{"compound": "Ag2SeO3", "space_group": "P21/c, no. 14", "method": "r2SCAN", "Eg (r2SCAN, no SOC) [eV]": 2.21, "measured": "band gap = 3.72 eV (powder, diffuse reflectance)"}
{"compound": "C2H10N2O12S4Zn3", "space_group": "C2/c, no. 15", "method": "r2SCAN", "Eg (r2SCAN, no SOC) [eV]": 5.19}
{"compound": "La2SF4", "space_group": "R-3m, no. 166", "method": "r2SCAN", "Eg (r2SCAN, no SOC) [eV]": 3.90}
{"compound": "Ra4CaS5", "space_group": "R-3m, no. 166", "method": "r2SCAN", "Eg (r2SCAN, no SOC) [eV]": 2.61}
{"compound": "Ba4BiScTi4O15", "space_group": "Cmmm", "method": "r2SCAN", "Eg (r2SCAN, no SOC) [eV]": 2.40}
{"compound": "FrCuS3", "space_group": "C2/c", "method": "r2SCAN", "Eg (r2SCAN, no SOC) [eV]": 1.15}
{"compound": "Li8Be5(BO3)6", "space_group": "P-1", "method": "r2SCAN", "Eg (r2SCAN, no SOC) [eV]": 6.47}
{"compound": "Li3P7", "space_group": "P212121", "method": "r2SCAN", "Eg (r2SCAN, no SOC) [eV]": 2.08}
{"compound": "C7H9FO2", "space_group": "C2/c", "method": "r2SCAN", "Eg (r2SCAN, no SOC) [eV]": 2.81}
{"compound": "C13H14O3S2", "space_group": "P21, no. 4", "method": "r2SCAN", "Eg (r2SCAN, no SOC) [eV]": 3.54}
{"compound": "Zn2CoAsO6", "space_group": "C2/c", "method": "r2SCAN", "Eg (r2SCAN, no SOC) [eV]": 2.26}
{"compound": "MoO3", "space_group": "Pc", "method": "r2SCAN", "Eg (r2SCAN, no SOC) [eV]": 2.73, "measured": "MoO3 (orthorhombic alpha-MoO3, Pnma): band gap = 3.2 eV"}
{"compound": "Ca2YTaN4", "space_group": "P2/m, no. 10", "method": "r2SCAN", "Eg (r2SCAN, no SOC) [eV]": 0.26}
{"compound": "MgCd3(CO3)4", "space_group": "R-3, no. 148", "method": "r2SCAN", "Eg (r2SCAN, no SOC) [eV]": 3.75}
{"compound": "SnS", "space_group": "Cmcm, no. 63", "method": "r2SCAN", "Eg (r2SCAN, no SOC) [eV]": 0.91, "measured": "SnS (orthorhombic, Pnma): band gap = 1.08 eV (single crystal, 300 K, indirect, optical absorption)"}
{"compound": "CaIn2Te4", "space_group": "Cccm, no. 66", "method": "r2SCAN", "Eg (r2SCAN, no SOC) [eV]": 1.10}
{"compound": "BaCu4S3", "space_group": "Cmcm, no. 63", "method": "r2SCAN", "Eg (r2SCAN, no SOC) [eV]": 0.19}
{"compound": "Ba2CeThN4", "space_group": "P2/m, no. 10", "method": "r2SCAN", "Eg (r2SCAN, no SOC) [eV]": 0.31}
{"compound": "Cs2YbIBrCl2", "space_group": "I4mm, no. 107", "method": "r2SCAN", "Eg (r2SCAN, no SOC) [eV]": 1.16}
{"compound": "Ca2SiO4", "space_group": "P21/m", "method": "r2SCAN", "Eg (r2SCAN, no SOC) [eV]": 5.44}
{"compound": "Li2Ba2UN4", "space_group": "C2/m, no. 12", "method": "r2SCAN", "Eg (r2SCAN, no SOC) [eV]": 1.31}
{"compound": "CsTlSe4", "space_group": "Cm", "method": "r2SCAN", "Eg (r2SCAN, no SOC) [eV]": 0.22}
{"compound": "C32H30N6O6V2", "space_group": "P-1", "method": "r2SCAN", "Eg (r2SCAN, no SOC) [eV]": 2.10}
{"compound": "KNaTlF5", "space_group": "C2/c, no. 15", "method": "r2SCAN", "Eg (r2SCAN, no SOC) [eV]": 3.91}
{"compound": "K6AgBr5", "space_group": "C2/m", "method": "r2SCAN", "Eg (r2SCAN, no SOC) [eV]": 3.11}
{"compound": "C17H16N2S", "space_group": "P-1, no. 2", "method": "r2SCAN", "Eg (r2SCAN, no SOC) [eV]": 1.67}
{"compound": "Ba3Al2P4", "space_group": "Pnma, no. 62", "method": "r2SCAN", "Eg (r2SCAN, no SOC) [eV]": 1.59}
{"compound": "Sr5CaO6", "space_group": "C2/m, no. 12", "method": "r2SCAN", "Eg (r2SCAN, no SOC) [eV]": 3.83}
{"compound": "Ag2WO4", "space_group": "Pnnm, no. 58", "method": "r2SCAN", "Eg (r2SCAN, no SOC) [eV]": 1.87, "measured": "Ag2WO4 (β): optical gap = 2.93 eV (powder, UV-vis diffuse reflectance)"}
{"compound": "Sr2OBrCl", "space_group": "C2/m", "method": "r2SCAN", "Eg (r2SCAN, no SOC) [eV]": 4.04}
{"compound": "ordered Sn0.75Ge0.25Se", "space_group": "Pmn21, no. 31", "method": "r2SCAN", "Eg (r2SCAN, no SOC) [eV]": 0.38}
{"compound": "ZnAlF5·2H2O", "space_group": "Imma", "method": "r2SCAN", "Eg (r2SCAN, no SOC) [eV]": 6.13}